PBE+D3(BJ) predicts that MgZnCl4 (magnesium zinc chloride) [No. 10] has an effective mass of electrons of 0.44 m_e.
PBE0 gives AlB2N2P [No. 38] a calculated VBM–CBM gap of 2.17 eV.
DFT (PBE) gives TaTe4 (tantalum telluride) [No. 124] (-2.4% biaxial strain in the (001) plane) a calculated VBM–CBM gap of 0.00 eV. In the lab, unstrained TaTe4 (P4/mcc) shows a band gap of 0 eV (metallic, no gap).
PBE+D3(BJ) gives Sn4ZrSe10 (tin zirconium selenide) [No. 164] a mean atomic volume of 25.3 Å^3/atom.